## body-centered cubic V
PET-MAD, Reuss's bound at 300 K, on a structure that the potential relaxed and DFT didn't results
bulk modulus: 126 GPa
lab value: bulk modulus = 155 GPa (298 K)

## In4Te3 (Pnnm), on the r2SCAN+rVV10 structure
LC-ωPBE results
calculated band gap: 4.09 eV
lab value: band gap = 0.46 eV

## o-TbMnO3
optB86b-vdW results
remark: in its own antiferromagnetic order; 4f moments left out
net moment: 0.00 μB/atom

## CdTe
OFR2 results
remark: without LO-TO splitting
top optical phonon: 140 cm-1
lab value: highest zone-centre phonon = 141 cm⁻¹ (Raman scattering)